Formula; Symmetry; System; Functional; Remark; Result; lab value
SiH3F2NOS; P-1; at 0.5 GPa; HSE06+D3; -; "a-axis length 5.394 angstrom; cell parameter along the b axis 6.769 angstrom; unit-cell edge length c 7.265 angstrom; mass density 1.840 g/cc; mean NN distance 1.470 angstrom"; -
monoclinic C6H4N2O4; P21/c, #14; -; HSE06+D3; doubtful: the cell may not be fully relaxed; "a-axis length 5.580 angstrom; unit-cell edge length c 12.13 angstrom; cell angle beta (conventional cell) 115.1 deg"; a = 5.684 Å (single crystal, single-crystal diffraction, on the paper's own axes)
Ta2Co; I4/mcm; +1.5% uniaxial strain along [110]; r2SCAN meta-GGA; -; "a-axis length 6.103 angstrom; unit-cell edge length c 4.958 angstrom; mass density 15.14 g/cc; mean NN distance 2.562 angstrom; d_min(Co–first shell) 2.479 angstrom; d_max from Co to its first coordination shell 2.620 angstrom"; unstrained Ta2Co (I4/mcm): a = 6.116, c = 4.969 Å (diffraction)
orthorhombic PbCsBr3; Pnma, #62; -; r2SCAN meta-GGA; -; "a-axis length 9.848 angstrom; cell parameter along the b axis 4.610 angstrom; unit-cell edge length c 16.94 angstrom; mass density 5.006 g/cc; mean NN distance 3.117 angstrom; d_min(Br–first shell) 2.867 angstrom"; a = 5.874 Å (perovskite, on the paper's own axes), density 4.86 g/cm³ (orthorhombic)
tetragonal Al4CuNb5; P4/mmm, #123; -; r2SCAN meta-GGA; -; "a-axis length 2.809 angstrom; unit-cell edge length c 20.62 angstrom; mass density 6.490 g/cc; mean NN distance 2.794 angstrom; d_min(Cu–first shell) 2.759 angstrom; d_max from Cu to its first coordination shell 2.809 angstrom"; -
tetragonal AlB4N5; I-4, #82; -; DFT (PBEsol); -; "a-axis length 5.937 angstrom; unit-cell edge length c 3.790 angstrom; mass density 3.487 g/cc; mean NN distance 1.596 angstrom"; -
Ag2HgSnSTe3; Cm; -1.6% biaxial strain in the (010) plane; r2SCAN meta-GGA; -; "a-axis length 8.680 angstrom; cell parameter along the b axis 9.135 angstrom; unit-cell edge length c 7.554 angstrom; mass density 6.401 g/cc; mean NN distance 2.614 angstrom; d_min(S–first shell) 2.437 angstrom"; -
Pb2ZnHgTe4; P2/m; at 3 GPa; r2SCAN meta-GGA; -; "a-axis length 7.479 angstrom; cell parameter along the b axis 4.306 angstrom; unit-cell edge length c 7.515 angstrom; mass density 8.661 g/cc; mean NN distance 2.977 angstrom; d_min(Hg–first shell) 2.993 angstrom"; -
monoclinic Se; C2/m, #12; at p = 6 GPa; rev-vdW-DF2; -; "a-axis length 8.471 angstrom; cell parameter along the b axis 8.226 angstrom; unit-cell edge length c 5.274 angstrom; mass density 6.230 g/cc"; Se (grey, P3121) at ambient pressure: density 4.8 g/cm³ (298 K)
orthorhombic AgMg2F5; Cmcm, #63; +1% equibiaxial strain in (001); HSE06 hybrid DFT; -; "a-axis length 3.935 angstrom; cell parameter along the b axis 10.42 angstrom; unit-cell edge length c 10.02 angstrom; mass density 4.066 g/cc; mean NN distance 2.048 angstrom; d_min(Ag–first shell) 2.426 angstrom"; -
Al5P4Sb; R3m; -; HSE06 hybrid DFT; -; "a-axis length 3.960 angstrom; unit-cell edge length c 48.71 angstrom; mass density 2.865 g/cc; mean NN distance 2.391 angstrom; d_min(P–first shell) 2.363 angstrom; d_max from P to its first coordination shell 2.406 angstrom"; -
orthorhombic MoNb2As6; C222, #21; -; r2SCAN meta-GGA; -; "a-axis length 4.814 angstrom; cell parameter along the b axis 8.320 angstrom; unit-cell edge length c 7.777 angstrom; mass density 7.797 g/cc; mean NN distance 2.624 angstrom"; -
hexagonal Co6TiGe6; P6/mmm, #191; -2% [11-20] uniaxial strain; r2SCAN meta-GGA; -; "a-axis length 4.977 angstrom; unit-cell edge length c 7.639 angstrom; mass density 8.587 g/cc; mean NN distance 2.415 angstrom; d_min(Ti–first shell) 2.544 angstrom; d_max from Ti to its first coordination shell 3.134 angstrom"; -
tetragonal InCo2Ta; P4/mmm, #123; -; DFT (PBEsol); -; "a-axis length 3.084 angstrom; unit-cell edge length c 6.021 angstrom; mass density 12.00 g/cc; mean NN distance 2.606 angstrom"; -
Cd4Zn4Se7Te; P3m1; -; HSE06 hybrid DFT; -; "a-axis length 4.208 angstrom; unit-cell edge length c 27.88 angstrom; mass density 5.405 g/cc; mean NN distance 2.546 angstrom; d_min(Zn–first shell) 2.466 angstrom; d_max from Zn to its first coordination shell 2.541 angstrom"; -
tetragonal Zn4Ag4Au; I4/mmm, #139; -; r2SCAN meta-GGA; -; "a-axis length 8.787 angstrom; unit-cell edge length c 3.689 angstrom; mass density 10.38 g/cc; mean NN distance 2.745 angstrom"; -
Hf3TiS4Se4; P-3m1; +1% biaxial strain in the (0001) plane; r2SCAN+D3(BJ); -; "a-axis length 3.671 angstrom; unit-cell edge length c 23.87 angstrom; mass density 6.124 g/cc; mean NN distance 2.579 angstrom; d_min(Se–first shell) 2.577 angstrom; d_max from Se to its first coordination shell 2.646 angstrom"; -
MgZnCo4S8; F-43m; -3% biaxial strain in the (111) plane; HSE06 hybrid DFT; -; "a-axis length 9.537 angstrom; mass density 4.463 g/cc; mean NN distance 2.247 angstrom; d_min(S–first shell) 2.213 angstrom; d_max from S to its first coordination shell 2.354 angstrom; lattice strain perpendicular to the (111) planes 2.082 %"; -
In2Ga2S3Te; Pm; -; r2SCAN meta-GGA; -; "a-axis length 4.932 angstrom; cell parameter along the b axis 3.917 angstrom; unit-cell edge length c 10.40 angstrom; mass density 4.898 g/cc; mean NN distance 2.473 angstrom; cell angle beta (conventional cell) 91.56 deg"; -
wurtzite GaAs; P63mc; -; HSE06 hybrid DFT; -; "a-axis length 4.002 angstrom; unit-cell edge length c 6.593 angstrom; mass density 5.254 g/cc; mean NN distance 2.455 angstrom; d_min(Ga–first shell) 2.455 angstrom; d_max from Ga to its first coordination shell 2.467 angstrom"; "a = 3.989, c = 6.564 Å (powder); GaAs (zincblende, F-43m): density 5.316 g/cm³ (300 K)"
Zr2Fe2GeSb; I-42d; spins ferromagnetic; r2SCAN meta-GGA; -; "a-axis length 6.105 angstrom; unit-cell edge length c 12.16 angstrom; mass density 7.156 g/cc; mean NN distance 2.606 angstrom"; -
Zr2Ta3Cr; R-3m; -1.2% uniaxial strain along [1-100]; r2SCAN meta-GGA; -; "a-axis length 5.621 angstrom; unit-cell edge length c 12.29 angstrom; mass density 11.42 g/cc; mean NN distance 2.751 angstrom; d_min(Ta–first shell) 2.614 angstrom; d_max from Ta to its first coordination shell 3.236 angstrom"; -
monoclinic Fe5VS8; Pm, #6; -; r2SCAN meta-GGA; -; "a-axis length 8.715 angstrom; cell parameter along the b axis 3.218 angstrom; unit-cell edge length c 8.797 angstrom; mass density 4.488 g/cc; mean NN distance 2.198 angstrom; cell angle beta (conventional cell) 118.4 deg"; -
Cr3Si-type PtMo3; -; at p = 5 GPa; r2SCAN meta-GGA; -; "a-axis length 4.962 angstrom; mass density 13.13 g/cc; mean NN distance 2.554 angstrom; d_min(Pt–first shell) 2.774 angstrom; d_max from Pt to its first coordination shell 2.774 angstrom; volume change -1.695 %"; PtMo3 (A15, Pm-3n) at ambient pressure: a = 4.989 Å